First-principles data

We ran B3LYP on CaB4O7 (space group P21/c) and found that its calculated direct gap Eg^dir is 7.64 eV.

We ran DD-r²SCANH with spin-orbit coupling on vacancy-ordered double perovskite Rb2SnBr6 (structure relaxed with r2SCAN+rVV10) and found that its calculated direct gap Eg^dir is 3.37 eV.

We ran LAK on wulfenite (PbMoO4) (geometry optimized with r2SCAN) and found that its calculated direct gap Eg^dir is 3.24 eV.

When orthorhombic Cs2SO4 is calculated with HSEsol, the calculated direct gap Eg^dir is 7.09 eV.

In the lab, Bi2Ga4O9 (Pbam) shows a band gap of 2.75 eV (powder). When orthorhombic Bi2Ga4O9 (space group Pbam, No. 55) is calculated with BEEF-vdW, the calculated direct gap Eg^dir is 2.98 eV.

In experiments on CsCeCdSe3 (Cmcm), the band gap is 2.4 eV (orthorhombic). We ran r²SCANh on orthorhombic CsCeCdSe3 (space group Cmcm, No. 63) (structure relaxed with r2SCAN+rVV10) and found that its calculated direct gap Eg^dir is 2.70 eV.

Experiment gives SiC (F-43m) a smallest direct gap of 6.0 eV (3C, 298 K). We ran r²SCAN+D3 on beta-SiC and found that its calculated direct gap Eg^dir is 5.06 eV.

Experimentally, Ag2WO4 (Fd-3m) has a band gap of 3.21 eV (powder, diffuse reflectance). We ran PBE0 on γ-Ag2WO4 (space group Fd-3m, No. 227) and found that its calculated direct gap Eg^dir is 4.10 eV.

We ran G0W0@r²SCAN on gamma-Ge3N4 (space group Fd-3m) (on the r2SCAN structure) and found that its calculated direct gap Eg^dir is 3.68 eV.

When wolframite InTaO4 (space group P2/c) is calculated with HSE, the calculated direct gap Eg^dir is 5.53 eV.

We ran LAK on cubic OsSe2 (space group Pa-3, No. 205) and found that its calculated direct gap Eg^dir is 0.55 eV.

When orthorhombic K2CuNbS4 (space group Fddd, No. 70) is calculated with HSE, the calculated direct gap Eg^dir is 3.21 eV.

We ran r²SCANh on SnP2S6 (space group R3) and found that its calculated direct gap Eg^dir is 2.42 eV.

When orthorhombic SrSn2Se4 (space group Fdd2, No. 43) is calculated with r²SCAN+rVV10, corrected for spin-orbit coupling (remark: it relaxed far from the starting structure), the calculated direct gap Eg^dir is 1.51 eV.

Experiment gives CoAs3 (Im-3) a band gap of 0.25 eV (thermal gap, approximate). When skutterudite CoAs3 (geometry optimized with r2SCAN) is calculated with LC-ωPBE, the calculated direct gap Eg^dir is 4.58 eV.

When pyrite FeS2 (space group Pa-3) is calculated with PBE0, the calculated direct gap Eg^dir is 3.50 eV.

Experiment gives CsYCdSe3 (Cmcm) an optical gap of 2.54 eV (for light along the 11.1 Å axis, at an unstated temperature, by optical absorption, on a single crystal). We ran DD-r²SCANH with spin-orbit coupling on CsYCdSe3 (space group Cmcm) (on the r2SCAN+rVV10 structure) and found that its calculated direct gap Eg^dir is 3.72 eV.

When monoclinic CsInTe2 (space group C2/c, No. 15) is calculated with vdW-DF2, the calculated direct gap Eg^dir is 0.94 eV.

Measurements on LaAlO3 (R-3c) find a band gap of 5.6 eV (perovskite). When rhombohedral LaAlO3 (space group R-3c) is calculated with SCAN, the calculated direct gap Eg^dir is 4.44 eV.

As measured, BiSBr (Pnma) has a smallest direct gap of 2.03 eV (film, photothermal deflection spectroscopy). When demicheleite-(Br) (BiSBr) (space group Pnma, No. 62) (structure relaxed with r2SCAN+rVV10) is calculated with an optimally tuned hybrid with spin-orbit coupling, the calculated direct gap Eg^dir is 2.27 eV.

We ran HSE06+D3 on trigonal CaMg2Bi2 (space group P-3m1, No. 164) and found that its calculated direct gap Eg^dir is 1.36 eV.

When AgTaO3 (space group R3c) (on the r2SCAN structure) is calculated with r²SCAN0, the calculated direct gap Eg^dir is 4.59 eV.

Experiment gives Fe2Mo3O8 (P63mc) a band gap of 1.08 eV (300 K, ellipsometry). We ran PBE0 on Fe2Mo3O8 (space group P63mc) and found that its calculated direct gap Eg^dir is 2.86 eV.

In experiments on BaSe (Fm-3m), the smallest direct gap is 3.66 eV (NaCl structure, 2 K, at X). When rocksalt BaSe is calculated with MS2, the calculated direct gap Eg^dir is 2.50 eV.